{"compound": "epsilon-Hf3N2", "method": "HSE06+D3(BJ)", "lowest zone-centre optic mode frequency (negative when imaginary) [cm-1]": 103.5}
{"compound": "Pt3CuAl2", "space_group": "P3m1", "system": "+3.6% biaxial strain in the (0001) plane", "method": "PBEsol", "lowest zone-centre optic mode frequency (negative when imaginary) [cm-1]": 36.65}
{"compound": "AgF", "space_group": "P63/mmc", "method": "vdW-DF3-opt1", "volume [Å^3/atom]": 13.8, "experimental value": "AgF (Fm-3m): volume = 14.89 Å³/atom (diffraction)"}
{"compound": "Mg3AuAg2", "space_group": "P4/mmm, #123", "method": "vdW-DF", "volume [Å^3/atom]": 19.1}
{"compound": "Ti4IrRh3Sb4", "space_group": "P-43m, #215", "method": "PBEsol", "harmonic average of the effective mass of holes over crystal directions [m₀]": 0.669, "modulus of rigidity (Hill average) [GPa]": 62.86, "Young's modulus E in the Hill approximation [GPa]": 166.9, "Γ-point frequency of the computational cell's topmost phonon branch [cm-1]": 277.0, "energy of mixing ΔE_mix (reference states: TiRhSb and TiIrSb, both in space group F-43m) [meV/atom]": 0.062, "Poisson's ratio (Voigt–Reuss–Hill average)": 0.327}
{"compound": "WMoRh2", "space_group": "P4/mmm", "method": "r2SCAN", "Debye temperature Θ_D from the average sound velocity [K]": 462.4}
{"compound": "HgInCl", "space_group": "F-43m, #216", "method": "PBEsol", "lowest zone-centre optic mode frequency (negative when imaginary) [cm-1]": 63.21}
{"compound": "ordered Cs0.5K0.5MgSb0.25As0.75", "space_group": "I4mm, #107", "system": "+1.5% biaxial strain in the (001) plane, other dimensions held", "method": "HSE06", "lowest zone-centre optic mode frequency (negative when imaginary) [cm-1]": 48.52}
{"compound": "ordered Al0.75Ga0.25As0.25Sb0.75", "space_group": "Pmm2, #25", "method": "HSE12", "computed band-gap energy [eV]": 1.43}
{"compound": "Au2CdI4", "space_group": "P-42m, #111", "method": "PBEsol", "electron effective mass [m₀]": 0.15}
{"compound": "Ni2CuIn3", "space_group": "P-3m1, #164", "method": "HSE12s", "volume [Å^3/atom]": 15.6}
{"compound": "LaIr2In2", "space_group": "I4/mmm", "method": "MACE-MPA-0 (machine-learned potential)", "remark": "without LO-TO splitting", "top zone-centre optical mode [cm-1]": 201}
{"compound": "La4O", "space_group": "Pm-3m", "method": "WC", "near-Fermi-level density of states (DOS, window half-width ≈ 0.2 eV) [states/eV per atom]": 1.225}
{"compound": "PtAl", "space_group": "P4/nmm, #129", "method": "HISS", "remark": "doubtful: it includes the strain energy of another functional's geometry", "ΔE relative to P213 [meV/atom]": 132.6}
{"compound": "Au6Sn2Bi3Sb", "space_group": "Amm2, #38", "method": "PBEsol", "bulk modulus [GPa]": 85}
{"compound": "CaZrBi2", "space_group": "R-3m, #166", "method": "HSE12s", "near-Fermi-level density of states (DOS, window half-width ≈ 0.2 eV) [states/eV per atom]": 0.187, "avg. Fermi velocity v_F [10⁵ m/s]": 6.242, "modulus of rigidity (Hill average) [GPa]": 29.96, "Young's modulus E in the Hill approximation [GPa]": 75.61, "c11 [GPa]": 91.11, "c12 [GPa]": 27.62}
{"compound": "Hf2Sn3S10", "space_group": "P-3m1, #164", "method": "HSE06+D3(BJ)", "heat of formation [eV/atom]": -1.13}
{"compound": "Sc2AuIn", "space_group": "P4/mmm, #123", "method": "r2SCAN", "near-Fermi-level density of states (DOS, window half-width ≈ 0.2 eV) [states/eV per atom]": 0.677, "ħω_p (directional average) [eV]": 4.320, "unscreened plasma energy in the basal plane [eV]": 4.095, "Drude plasma frequency for light polarized along c [eV]": 4.737, "directionally averaged resistivity–mean free path product [10⁻¹⁶ Ω m²]": 13.61, "ab-plane ρ × λ [10⁻¹⁶ Ω m²]": 15.39}
{"compound": "TaZn", "space_group": "P4/mmm, #123", "method": "r2SCAN", "remark": "doubtful", "Drude plasma frequency for light polarized along c [eV]": 3.756}
{"compound": "TaPd2Al", "space_group": "P4/mmm, #123", "system": "-1% biaxial strain in the (001) plane", "method": "r2SCAN", "a [Å]": 2.857, "lattice parameter c [Å]": 7.322, "crystal density [g/cm³]": 11.69, "average nearest-neighbour interatomic distance [Å]": 2.660, "shortest Al nearest-neighbour distance [Å]": 2.595, "d_max from Al to its first coordination shell [Å]": 2.857}
{"compound": "ordered Zn0.4Cd0.6S0.6Se0.4", "space_group": "R3m, #160", "method": "PBEsol", "computed band-gap energy [eV]": 0.50}
{"compound": "Ga2Te5 (digallium pentatelluride)", "space_group": "I4/m, #87", "system": "-2.4% biaxial strain in the (001) plane", "method": "PBEsol", "volume [Å^3/atom]": 28.7}
{"compound": "InAl2N3", "space_group": "I-4m2, #119", "system": "+3% uniaxial strain along [110]", "method": "PET-MAD-S 1.6 (machine-learned potential)", "E_strained − E_unstrained [meV/atom]": 5.759, "stress along the uniaxial loading direction (positive for tension) [GPa]": 5.329}
{"compound": "SrSnO3", "space_group": "Cmcm", "system": "-0.8% uniaxial strain along [100]", "method": "PBEsol", "ε_s": 12.7, "experimental value": "unstrained SrSnO3 (perovskite, Pnma): static permittivity = 18 (ceramic, 293 K, at 1 MHz)"}
{"compound": "orthorhombic InS", "space_group": "Pnnm", "method": "MACE-MPA-0+D3(BJ) (machine-learned potential)", "volume [Å^3/atom]": 23.4, "experimental value": "volume = 23.29 Å³/atom (diffraction)"}
{"compound": "Zn2Si", "space_group": "Fm-3m, #225", "method": "LDA", "lowest zone-centre optic mode frequency (negative when imaginary) [cm-1]": 137.9}
{"compound": "2H graphite (carbon)", "system": "+2% uniaxial strain along [1-100], other dimensions held", "method": "r2SCAN+rVV10", "remark": "doubtful; without LO-TO splitting", "top zone-centre optical mode [cm-1]": 1573, "experimental value": "unstrained C (hexagonal graphite, P63/mmc): highest zone-centre phonon = 1588 cm⁻¹ (infrared spectroscopy)"}
{"compound": "Nb3TiCN2", "space_group": "Imm2", "method": "r2SCAN", "electron-phonon coupling strength λ": 0.889, "electron mean free path at 300 K [nm]": 2.446}
{"compound": "ordered Mg0.2Zn0.8S0.6Te0.4", "space_group": "Imm2, #44", "method": "DD-r2SCANH", "computed lowest direct bandgap [eV]": 2.543}
{"compound": "Ag2GaScS4", "space_group": "I-4, #82", "method": "PET-OMAD-S (machine-learned potential)", "bulk modulus [GPa]": 66}
{"compound": "AuSn2", "space_group": "R-3m, #166", "system": "+0.75% shear strain between [11-20] and [0001]", "method": "SOGGA", "remark": "without LO-TO splitting", "top zone-centre optical mode [cm-1]": 115}
{"compound": "ScRh2Ni", "space_group": "P4/mmm", "method": "HSE06", "heat of formation [eV/atom]": -0.63}